Calculated properties

| formula | space group | system | experimental value | functional | result |
|---|---|---|---|---|---|
| hcp Fe | - | - | Fe (Im-3m): Poisson's ratio 0.279 (polycrystal), transverse speed of sound 3.325 km/s (298 K); Fe (phase not stated): longitudinal speed of sound 5950 m/s (polycrystal, 293 K, isotropic, unbounded solid); Fe (α, Im-3m): Debye temperature 470 K (bulk) | PET-OMat-S (machine-learned potential) | C44 107.8 GPa; Poisson's ratio (Voigt–Reuss–Hill average) 0.239; isotropic aggregate VP 6.460 km/s; transverse wave speed cT in a polycrystalline solid 3.784 km/s; θD^el 575.8 K |
| bcc Mo | - | - | C44 108.9 GPa (bcc, single crystal, listed beside 0 K calculations), Poisson's ratio 0.293 (bcc), longitudinal speed of sound 6370 m/s (bcc, 298 K), transverse speed of sound 3.47 km/s (ultrasonic), Debye temperature 380 K (approximate value) | PBE | C44 99.84 GPa; Poisson's ratio (Voigt–Reuss–Hill average) 0.304; isotropic aggregate VP 6.437 km/s; transverse wave speed cT in a polycrystalline solid 3.413 km/s; θD^el 452.5 K |
| ZrTaSi2 | P4/mmm, #123 | - | - | MACE-MPA-0 (machine-learned potential) | C44 38.57 GPa; Poisson's ratio (Voigt–Reuss–Hill average) 0.258; isotropic aggregate VP 5.500 km/s; transverse wave speed cT in a polycrystalline solid 3.143 km/s; θD^el 397.3 K |
| theta-TaN | P-6m2 | - | - | PET-OMat-S (machine-learned potential) | C44 182.0 GPa; Poisson's ratio (Voigt–Reuss–Hill average) 0.237; isotropic aggregate VP 6.536 km/s; transverse wave speed cT in a polycrystalline solid 3.838 km/s; θD^el 570.2 K |
| Y2ScAlN4 | I4/mmm, #139 | - | - | SevenNet-l3i5 (machine-learned potential) | C44 122.1 GPa |
| MoRu2Al | Fm-3m | on the lattice of NbRu2Al | - | PBE | C44 95.01 GPa; Poisson's ratio (Voigt–Reuss–Hill average) 0.348; isotropic aggregate VP 5.770 km/s; transverse wave speed cT in a polycrystalline solid 2.783 km/s; θD^el 379.6 K |
| ordered AlP0.6As0.4 | R3m, #160 | - | - | PET-MAD-S 1.6 (machine-learned potential) | C44 39.08 GPa; Poisson's ratio (Voigt–Reuss–Hill average) 0.253; empirically predicted hardness HV 6.684 GPa; isotropic aggregate VP 6.767 km/s; transverse wave speed cT in a polycrystalline solid 3.892 km/s; θD^el 463.1 K |
| ordered Sc0.75In0.25N | R-3m, #166 | - | - | PET-MAD-S 1.6 (machine-learned potential) | C44 118.0 GPa; Poisson's ratio (Voigt–Reuss–Hill average) 0.215; isotropic aggregate VP 8.316 km/s; transverse wave speed cT in a polycrystalline solid 5.012 km/s; θD^el 729.3 K |